DFT results

Task: estimate the r2SCAN meta-GGA result for Rh2Al2Si in P-3m1, trigonal.
Answer: ΔH_f -0.84 eV/atom

Q: What does r²SCAN+rVV10 give for MgSO3·5H2O in P1, triclinic?
A: The ΔH_f is -1.31 eV/atom.

Q: What does r2SCAN meta-GGA give for Gd4O5F2 in R-3m?
A: The ΔH_f is -3.91 eV/atom.

Q: What does r2SCAN meta-GGA give for Mg(BrO3)2 in P2_1, monoclinic?
A: The ΔH_f is -0.54 eV/atom.

Task: estimate the r2SCAN meta-GGA result for Rb2HfZr3O9 in R-3m, rhombohedral.
Answer: ΔH_f -3.29 eV/atom

Q: What does DFT (PBE) give for Zr2Co2Sn in P4/mbm, tetragonal?
A: The ΔH_f is -0.43 eV/atom.

Task: estimate the DFT (PBE) result for YPtAs in P63/mmc.
Answer: ΔH_f -1.21 eV/atom

Q: What does r2SCAN meta-GGA give for Pb3ZrS2 in P-3m1, trigonal?
A: The ΔH_f is -0.88 eV/atom.

Q: What does r²SCAN+rVV10 give for BaAgTlC3S2 in P-3m1, trigonal?
A: The ΔH_f is -0.69 eV/atom.

Q: What does DFT (PBE) give for Hf2WRe3 in P6_3/mmc, hexagonal?
A: The ΔH_f is -0.33 eV/atom.

Q: What does r²SCAN+rVV10 give for Sr2NbMoO6 in P6_3/mmc, hexagonal?
A: The ΔH_f is -2.94 eV/atom.

Q: What does r2SCAN meta-GGA give for LiHfSe2 in P6_3/mmc, hexagonal?
A: The ΔH_f is -1.48 eV/atom.

Q: What does r2SCAN meta-GGA give for ScVCrH7 in Cmcm, orthorhombic?
A: The ΔH_f is -0.27 eV/atom.

Task: estimate the r2SCAN meta-GGA result for tetragonal BaMoO4.
Answer: ΔH_f -2.77 eV/atom
In the lab, it shows a formation enthalpy of -1550 kJ/mol, or -2.67 eV/atom (scheelite, tetragonal, powder, 298.15 K, solution calorimetry).

Q: What does HSE06 hybrid DFT give for CsTl2GaF6 in F-43m?
A: The ΔH_f is -2.46 eV/atom.

Task: estimate the DFT (PBE) result for PbFCl-type LaSeF in P4/nmm.
Answer: ΔH_f -2.99 eV/atom